Simulation summary

## YNiGe3 [Cmmm]
DFT (PBE) results
longitudinal sound velocity: 5.12 km/s
shear-wave speed: 2.98 km/s
θ$_{Debye}$: 372 K
experimental value: Debye temperature = 236 K (from the heat capacity, on a single crystal)

## titanium silicocarbide MAX phase
rVV10 results
longitudinal sound velocity: 9.01 km/s
shear-wave speed: 5.53 km/s
θ$_{Debye}$: 788 K
experimental value: longitudinal speed of sound = 9100 m/s, or 9.1 km/s (312 MAX phase), transverse speed of sound = 5570 m/s (312 MAX phase), Debye temperature = 700 K

## rock-salt LaN [Fm-3m]
revPBE results
longitudinal sound velocity: 5.55 km/s
shear-wave speed: 3.13 km/s
θ$_{Debye}$: 389 K
experimental value: Debye temperature = 300 K (calorimetric)

## rock-salt rubidium chloride [Fm$\bar{3}$m]
r2SCAN+rVV10 results
longitudinal sound velocity: 3.25 km/s
shear-wave speed: 1.74 km/s
θ$_{Debye}$: 165 K
experimental value: longitudinal speed of sound = 3.093 km/s (NaCl structure, polycrystal, derived from elastic constants and density, VRH average), transverse speed of sound = 1.658 km/s (isotropic speed), Debye temperature = 165 K (calorimetric, low-temperature limit)

## rhombohedral bismuth(III) telluride [R$\bar{3}$m]
r2SCAN meta-GGA results
longitudinal sound velocity: 2.27 km/s
shear-wave speed: 1.35 km/s
θ$_{Debye}$: 126 K
experimental value: longitudinal speed of sound = 2600 m/s (bulk reference value), transverse speed of sound = 1.55 km/s (polycrystal, 300 K, resonant ultrasound), Debye temperature = 155 K (rhombohedral)

## elemental silver
SCAN results
longitudinal sound velocity: 3.79 km/s
shear-wave speed: 1.72 km/s
θ$_{Debye}$: 221 K
experimental value: longitudinal speed of sound = 3.6 km/s (typical value), transverse speed of sound = 1.59 km/s (polycrystal, 293 K), Debye temperature = 212 K

## orthorhombic cesium tetrachlorocuprate(II) [Pnma]
DFT-LDA results
longitudinal sound velocity: 2.63 km/s
shear-wave speed: 1.19 km/s
θ$_{Debye}$: 127 K

## niobium metal
r2SCAN meta-GGA results
longitudinal sound velocity: 4.91 km/s
shear-wave speed: 1.63 km/s
θ$_{Debye}$: 197 K
experimental value: longitudinal speed of sound = 5.06 km/s, transverse speed of sound = 2.1 km/s (polycrystal, 293 K), Debye temperature = 276 K (calorimetric, limit T to 0 K)

## shandite-type Co$_3$Sn$_2$S$_2$
BLYP results
longitudinal sound velocity: 4.40 km/s
shear-wave speed: 2.43 km/s
θ$_{Debye}$: 311 K

## rock-salt europium(II) telluride
r2SCAN meta-GGA results
longitudinal sound velocity: 3.24 km/s
shear-wave speed: 1.96 km/s
θ$_{Debye}$: 192 K
experimental value: Debye temperature = 189 K (single crystal, from elastic constants, from ultrasonic elastic constants at 77.6 K)

## cubic zinc(II) sulfide
rev-vdW-DF2 results
longitudinal sound velocity: 5.35 km/s
shear-wave speed: 2.84 km/s
θ$_{Debye}$: 345 K
experimental value: longitudinal speed of sound = 5.38 km/s (sphalerite), transverse speed of sound = 2.56 km/s (sphalerite), Debye temperature = 315 K (zincblende)

## hexagonal YAuGe [P6$_3$mc]
r2SCAN+D4 results
longitudinal sound velocity: 4.24 km/s
shear-wave speed: 2.32 km/s
θ$_{Debye}$: 279 K
experimental value: Debye temperature = 289 K (calorimetric, T^3 term of the low-temperature specific heat)

## rock-salt rubidium bromide [Fm$\bar{3}$m]
BLYP results
longitudinal sound velocity: 2.48 km/s
shear-wave speed: 1.41 km/s
θ$_{Debye}$: 129 K
experimental value: longitudinal speed of sound = 2.58 km/s (B1, polycrystal), transverse speed of sound = 1.403 km/s (isotropic speed), Debye temperature = 131 K (calorimetric, limit T to 0 K)